Calculated properties

AM05 gives FeB (Pnma) a mean density of states in a window of roughly ±0.2 eV centred on EF of 0.810 states/eV per atom, a spin polarization near the Fermi level of -76.58 % and a largest atomic spin magnetic moment of 1.173 Bohr magnetons. In the lab, it shows an ordered moment of 1.1 μB (for Fe, 4 K, magnetisation).
DFT-PBEsol gives NaHg2GaO4 (I-42m) a lowest ω_opt(Γ) (< 0 if imaginary) of 36.90 1/cm.
r²SCAN+D3(BJ)-ATM predicts that C10H6As4S4 (#69) has a calculated lowest direct bandgap of 0.414 eV.
PET-OMat-S (machine-learned potential) predicts that RhCo3Ag2 (#38) (remark: without LO-TO splitting) has an ω_max(Γ) of 220 1/cm.
rev-vdW-DF2 predicts that C6H8Te4 (P1) (at 4 GPa) has a calculated lowest direct bandgap of 0.558 eV.
PET-OMat-S+D3(BJ) (machine-learned potential) predicts that Hf2SnS5Se (#156) (-3% biaxial strain in the (0001) plane) has a strain energy of 20.97 meV per atom and a mean in-plane normal stress in the tension-positive convention of -5.232 GPa.
GAM gives ordered In0.5Al1.5NAs (#160) a mean density of states in a window of roughly ±0.2 eV centred on EF of 0.099 states/eV per atom.
DFT (LDA) predicts that Pd2BiTe (#187) has a mean density of states in a window of roughly ±0.2 eV centred on EF of 0.521 states/eV per atom and an average Fermi velocity of 5.879 10⁵ m/s.
DFT (LDA) gives CaSbS2F (#129) (remark: doubtful: it includes the strain energy of another functional's geometry) an enthalpy of formation of -1.90 eV/atom.
DFT-PBEsol gives Co3PdPt2 (#38) (spins alternating (010) planes) a mean density of states in a window of roughly ±0.4 eV centred on EF of 1.383 states/eV per atom and a largest atomic spin magnetic moment of 1.938 Bohr magnetons.
DFT-HSE06 gives Hf2RuPdP2 (#43) a calculated VBM–CBM gap of 1.43 eV.
DFT-HSE06 predicts that orthorhombic perovskite CaVO3 has a calculated VBM–CBM gap of 0.00 eV.
DFT-PBEsol gives Ni5Sn (#12) (no spin) a volume of 11.7 Å³/atom.
SOGGA predicts that RbF (#160) (remark: doubtful) has a hole effective mass (harmonic mean over directions) of 3.828 m0.
DFT-r2SCAN predicts that KZnSbBr2Cl4 (#5) (remark: doubtful) has an average electron effective mass of 1.23 m0.
MACE-MPA-0 (machine-learned potential) gives MnPd3Zn4 (#123) (-1% biaxial strain in the (001) plane) a strain energy of 0.344 meV per atom and a mean in-plane normal stress in the tension-positive convention of -0.351 GPa.